First-principles data

Formula & Symmetry & System & Functional & Remark & Result & experiment \\
\hline
antiperovskite Ni$_{3}$InN (310) surface & - & spin-unpolarized & r2SCAN meta-GGA & - & surface energy 1.4 J/m² & - \\
NaTcO(AsO4) & Pnma & - & r2SCAN meta-GGA & - & volume 13 Å³ per atom & - \\
InYBa$_{3}$Sb$_{4}$ & P6$_{3}$mc, hexagonal & - & r2SCAN meta-GGA & - & formation energy -1.0 eV per atom & - \\
BaSr$_{2}$Tc$_{3}$O$_{9}$ & P6$_{3}$/mmc & - & HSE06 hybrid DFT & - & calculated least direct gap 2.94 eV; density 6.42 g/cm³; energy above competing phases 33 meV/atom & - \\
Sc$_{3}$ZrN & P6$_{3}$/mmc & - & r2SCAN meta-GGA & the magnetic order is undecided & net magnetic moment 0.3 μB per atom & - \\
Ag2ZnSiS4 & I-4 & - & r2SCANh & - & calculated band gap 2.8 eV & Ag2ZnSiS4 (Pc): optical gap 3.28 eV (at an unstated temperature, by diffuse reflectance spectroscopy) \\
Ni$_{3}$CoO$_{4}$ (01-18) surface & R-3m & - & r2SCAN meta-GGA & - & ionization potential 3.9 eV & - \\
Fe$_{4}$CoNiPd$_{2}$Al$_{8}$ & P3m1 & - & r2SCAN+rVV10 & - & calculated band gap 0.0 eV & - \\
SrCoSb$_{2}$S$_{5}$ & P2$_{1}$/c & - & r2SCAN meta-GGA & - & formation energy -0.8 eV per atom & - \\
NaCrTe$_{2}$ & P-3m1 & - & r2SCAN meta-GGA & - & formation energy -0.8 eV per atom & - \\
Sr$_{4}$ScHO$_{5}$ & I-4 & - & r2SCAN meta-GGA & - & net magnetic moment 0.0 μB per atom & - \\
Cu$_{3}$Al$_{20}$Sb$_{21}$ & P1 & - & r2SCAN meta-GGA & - & volume 28 Å³ per atom & - \\
Nb$_{4}$Si & P4/nbm & - & r2SCAN meta-GGA & - & volume 17 Å³ per atom & - \\
Tb$_{2}$Fe$_{2}$Si$_{2}$C & C2/m & - & r2SCAN meta-GGA & 4f moments left out & net magnetic moment 0.0 μB per atom & - \\
LiSr$_{3}$OsO$_{6}$ & C2 & - & r2SCAN meta-GGA & - & calculated band gap 1.6 eV & - \\
ZnNiFe$_{4}$O$_{8}$ & F-43m & - & r2SCAN+U & - & bulk modulus 184 GPa & - \\
V$_{3}$Pd$_{5}$Cu & Imm2 & - & r2SCAN meta-GGA & - & net magnetic moment 0.0 μB per atom & - \\
NaAgFe$_{2}$S$_{4}$ & P2$_{1}$ & - & r2SCAN meta-GGA & - & largest atomic moment 3.71 μB; magnetisation 0.63 T & - \\
TiWN2 & P4/mmm & - & the RPA on formation and cohesion (on r2SCAN's orbitals) & - & cohesive energy by the RPA 6.44 eV per atom & - \\
Mn$_{2}$GeAs & P-6m2 & - & r2SCAN meta-GGA & - & formation energy -0.3 eV per atom & - \\
Ca$_{3}$V$_{2}$O$_{7}$ & Cmc2$_{1}$ & - & r2SCAN+U & - & volume 12 Å³ per atom & - \\
Mo$_{3}$N$_{4}$ & Cmc2$_{1}$ & - & r2SCAN meta-GGA & - & formation energy -0.5 eV per atom & - \\
BiSb2Se5 & Pnnm & - & r2SCAN+rVV10 & - & volume 28 Å³ per atom & - \\
Cu$_{2}$Hg$_{2}$SnSe$_{5}$ & C2 & - & r2SCAN+rVV10 & - & formation energy -0.3 eV per atom & - \\